DFT results

Within rVV10, CdO$_2$Sn (space group P4mm) is found to have a volume per atom of 17.9 Å³/atom.

Within SevenNet-l3i5 (machine-learned potential), ordered Mg$_{0.5}$Zn$_{0.5}$O (space group Imma) is found to have a formation energy per atom of -2.00 eV atom⁻¹.

Within DFT (PBE), ordered ZnSn$_{0.5}$Si$_{0.5}$O$_3$ (space group R3) ((0001) biaxial strain, ε = +3%) is found to have a unit cell dimension a of 5.288 Å, a lattice parameter c of 13.81 Å, a volumetric mass density of 5.561 g/cc, a nearest-neighbor distance averaged over all atoms of 1.915 Å, a minimum first-shell distance around Si of 1.806 Å and a longest Si bond length in the first coordination shell of 1.906 Å.

BN$_2$Sc (space group R3m) was studied in DFT (PBEsol), where its ε$_s$ equals 22.4.

Bi$_2$OS$_2$ (space group P4/nmm) was studied in DFT (PBE), where its computed energy gap equals 0.87 eV. As measured, it has a band gap of 0.99 eV (tetragonal layered, CeOBiS2 type, powder, diffuse reflectance).

Within RPBE, BaO$_6$PbSn$_2$ (space group Pmm2) (remark: doubtful) is found to have a directionally averaged hole effective mass (harmonic mean) of 1.278 m_e.

Within DFT (PBEsol), WC-type niobium nitride is found to have a bulk modulus of 339 GPa. Measurements on NbN (hexagonal epsilon-NbN, P63/mmc) find a bulk modulus of 373.3 GPa (ceramic, 300 K, ultrasonic interferometry).

A 2D slab of AgBiP$_2$Se$_6$ (+1.5% equibiaxial in-plane strain) was studied in revPBE+D3(BJ), where its directionally averaged hole effective mass (harmonic mean) equals 0.720 m_e.

Within MACE-MPA-0+D3(BJ) (machine-learned potential), Bi3SbS6 (space group R-3m) (remark: without LO-TO splitting) is found to have a highest optical phonon frequency at Γ of 275 1/cm.

Within DFT (PBEsol), BaZrPb2O7 (space group Imma) is found to have an electron band mass of 0.26 m_e.

Al$_2$As$_4$Ga$_4$PSb (space group C2) ((001) biaxial strain, ε = -2%) was studied in DFT (PBEsol), where its unit cell dimension a equals 5.598 Å, its b-axis lattice constant equals 16.73 Å, its lattice parameter c equals 5.820 Å, its volumetric mass density equals 4.783 g/cc, its nearest-neighbor distance averaged over all atoms equals 2.427 Å and its minimum first-shell distance around Ga equals 2.382 Å.

Within PET-OMat-S (machine-learned potential), tin (space group Pm$\bar{3}$m) is found to have a shear modulus (VRH average) of 15.31 GPa, a Young's modulus (Voigt–Reuss–Hill average) of 41.42 GPa and a maximum zone-centre vibrational frequency of the computational cell of 110.2 1/cm. Measurements on Sn (I41/amd) find a shear modulus of 19 GPa (single crystal). Measurements on Sn (β, I41/amd) find a Young's modulus of 49.9 GPa (293 K).

Within DFT (PBEsol), ordered Ta$_{0.5}$Nb$_{0.5}$C (space group R$\bar{3}$m) (uniaxially strained by -2.25% along [1$\bar{1}$00]) is found to have a density of states N(E) averaged over approximately E$_F$ ± 0.2 eV of 0.331 states/eV per atom, an average v$_F$ of 7.586 10⁵ m/s, an E$_{strain}$ of 9.058 meV per atom and a tension-positive uniaxial stress of -11.70 GPa.

Within DFT (PBEsol), a 2D slab of germanium monosulfide (in-plane uniaxial ε = +1.2%, ⊥ shortest lattice translation) is found to have an electron affinity (EA) of 3.41 eV.

orthorhombic PtSi (space group Pnma) (at 12 GPa) was studied in DFT (PBEsol), where its density of states N(E) averaged over approximately E$_F$ ± 0.2 eV equals 0.221 states/eV per atom.

Within DFT (PBE), CuNiPt (space group F$\bar{4}$3m) is found to have a volume per atom of 14.9 Å³/atom.